[r2SCAN meta-GGA] BaCdTiSe4 [P21/m]: density ρ = 4.950 g/cc, average nearest-neighbour interatomic distance = 2.550 Å, lattice parameter a = 6.413 Å, unit cell dimension b = 7.553 Å, lattice constant c = 8.774 Å, lattice parameter β (conventional cell) = 104.4 degrees
[r²SCAN-L] BaAg2GeSSe3 [Cm, No. 8]: formation energy per atom = -0.8 eV atom⁻¹
[PET-OMAD-S (machine-learned potential)] ZnPbTe2 [P4/mmm]: frequency of the lowest Γ-point optical mode (negative values denote imaginary frequencies) = -72.63 cm-1
[LAK] Li2CaAg2As2 [R-3m, No. 166]: density of electronic states g(E) within roughly 0.2 eV on either side of the Fermi level = 0.049 states/eV per atom
[HSE06 hybrid DFT] TiCo2Al5 [I4/mmm, No. 139]: V/N = 13 Å³/atom
[DFT (PBEsol)] Ni3B2 [Immm, No. 71], +1% [001] uniaxial strain: density of electronic states g(E) within roughly 0.2 eV on either side of the Fermi level = 0.397 states/eV per atom, strain energy per atom = 0.446 meV/atom, stress along the uniaxial loading direction (positive for tension) = 1.993 GPa
[SevenNet-0 (machine-learned potential)] Ca3Cd2Ge4 [C2/m, No. 12] (remark: without LO-TO splitting): highest optical phonon frequency at Γ = 192 cm-1
[AM05] Ti4WC4N [R-3m]: density of electronic states g(E) within roughly 0.2 eV on either side of the Fermi level = 0.348 states/eV per atom
[optB88-vdW] ZnCoSe2 [P-4m2, No. 115] (remark: not the ground state): V/N = 22 Å³/atom
[EV93] InTe2 [P-3m1]: density of electronic states g(E) within roughly 0.2 eV on either side of the Fermi level = 0.598 states/eV per atom, mean Fermi velocity ⟨v_F⟩ = 6.911 10⁵ m/s
[DFT (PBEsol)] VCu3 [Pm-3m, No. 221]: magnetic moment = 0.7 μ_B/atom
[MACE-MPA-0 (machine-learned potential)] Au4Ag4Ge [I4/mmm, No. 139]: incompressibility = 95 GPa
[r2SCAN meta-GGA] Ni2CuIn2 [P3m1, No. 156]: density of electronic states g(E) within roughly 0.2 eV on either side of the Fermi level = 0.547 states/eV per atom
[r2SCAN meta-GGA] CaTiF6 [R-3, No. 148]: V/N = 15 Å³/atom [experimental value: CaTiF6 (R-3m): volume 16.99 Å³/atom (diffraction)]
[OFR2] L10 FePt [P4/mmm]: density of electronic states g(E) within roughly 0.2 eV on either side of the Fermi level = 0.609 states/eV per atom, mean Fermi velocity ⟨v_F⟩ = 5.318 10⁵ m/s, spin polarisation of the electronic states near the Fermi level = -39.22 %, largest on-site spin moment = 2.965 μ_B [experimental value: ordered moment 2.8 μB (for Fe, by neutron diffraction, on a bulk sample)]
[HSE06 hybrid DFT] BaAgCrTe3 [P2_1/m, No. 11], (010)-layered antiferromagnetic order: calculated band gap = 0.7 eV